First-principles data

BaZrN₂ (space group P4/nmm), [001] axis strained by +3%, remaining dimensions unchanged / DSH / calculated bandgap energy 2.45 eV; vs experiment: unstrained BaZrN2 (P4/nmm): band gap 1.97 eV (polycrystal, optical absorption edge)
Cs2K4I5Br (space group Amm2), +3.6% shear strain between [001] and [010] / HISS+SOC / calculated bandgap energy 4.83 eV
Ca₄Mg₂As₂BiSb (space group Cm), [001] axis strained by +1%, remaining dimensions unchanged / DFT-PBEsol / calculated bandgap energy 0.85 eV
C₂₂H₁₂S₂ (space group P2₁), external pressure of 4 GPa / HSE06+D3(BJ) / calculated bandgap energy 1.74 eV
Pd₂Sn₃ (space group P6₃/mmc) / DFT-r2SCAN / calculated bandgap energy 0.00 eV
Pb₂Hf₂ZrO₈ (space group C2/m) / WC / calculated bandgap energy 3.31 eV
CoNi₃In₂ (space group Cm) / DFT-HSE06 / calculated bandgap energy 0.00 eV
Magnéli phase Ti₉O₁₇, (010) in-plane biaxial strain of +2% / r²SCAN+D3(BJ)-ATM / calculated bandgap energy 0.00 eV
Ti₂ScN (space group P6₃/mmc) / DFT-PBEsol / calculated bandgap energy 0.00 eV
Sn₂TiS₄Se₂ (space group C2/m) / DFT (LDA) / calculated bandgap energy 0.00 eV
V₄ZnC₂As (space group P-6m2), [11-20] axis strained by +1.5%, remaining dimensions unchanged / r²SCAN+D3(BJ)-ATM / calculated bandgap energy 0.00 eV
NbW₃S₃Se₅ (space group P3m1), external pressure of 3 GPa / GFN1-xTB (tight binding) / calculated bandgap energy 0.00 eV
TaNbWMo (space group P4₂22) / DFT-HSE06 / calculated bandgap energy 0.00 eV
Ga₇As₅Sb₂ (space group R3m), cell parameters taken from In₇As₅Sb₂ / DFT-HSE06 / calculated bandgap energy 0.00 eV
Mg₂SnS₄ (space group I-42m), (100) in-plane biaxial strain of +3.6% / B1WC / calculated bandgap energy 3.47 eV; vs experiment: unstrained Mg2SnS4 (orthorhombic, Pnma): band gap 2.05 eV (approximate)
HfNbPtS₆ (space group P3m1), uniaxially strained by -1% along [11-20] / PBEsol+DMFT / calculated bandgap energy 0.00 eV
laitakarite (Bi₄Se₃) (space group R-3m), uniaxially strained by -2.4% along [0001] / HSE06+D3(BJ) / calculated bandgap energy 0.00 eV
CdPb₃Se₂Te₂ (space group R3m) / DFT-HSE06 / calculated bandgap energy 1.02 eV
ScAl₂Ga₂N₅ (space group I-4m2) / DFT-PBEsol / calculated bandgap energy 2.45 eV
KGdTe₂ (space group R-3m) / DFT-HSE06 / calculated bandgap energy 1.66 eV
BeHg₃S₂Se₂ (space group R3m) / DFT-HSE06 / calculated bandgap energy 0.52 eV
CuGeP₂ (space group Cm) / BEEF-vdW / calculated bandgap energy 0.00 eV
Zn9Ni2Au (space group P4/mmm) / DFT-HSE06 / calculated bandgap energy 0.00 eV
CoAu₅ (space group P4/mmm) / DFT (LDA) / calculated bandgap energy 0.00 eV